Simulation summary

a hybrid's calculation of manganese's light (HSE06 ΔSCF on r²SCAN+U's structure, scaled to measurement) run on Sr2CdTeO6 [P21/c] finished: emission energy E_em of Mn²⁺ = 2.22 eV